Simulation summary

Compound  Space group  System  experimental value  Theory  Remark  Result
TiTaSi4  F222  -  -  r2SCAN  doubtful: it includes the strain energy of another functional's geometry  E$_{form}$ -0.48 eV atom⁻¹
monoclinic ordered AlTa$_{0.5}$Nb$_{0.5}$O$_4$  Cm, no. 8  under biaxial strain of -3% in the (001) plane  -  HSE06@PBE  -  calculated E$_g$ 5.43 eV
orthorhombic HInO$_2$  Pmn2$_1$, no. 31  under biaxial strain of -3.6% in the (001) plane  HInO2 (Pmn21): optical gap 3.7 eV (at an unstated temperature, by diffuse reflectance, on a powder)  GW (G0W0@PBE)  -  calculated E$_g$ 3.30 eV
GeO2  P6322  -  GeO2 (phase not stated): density 4.228 g/cm³ (given as specific gravity)  PBEsol  -  volumetric mass density 3.292 g/cm³; avg. NN distance r$_{NN}$ 1.738 Å; unit cell dimension a 5.141 Å; lattice constant c 9.224 Å; ⟨d$_{NN}$⟩ (Ge site, 4-fold coordination) 1.745 Å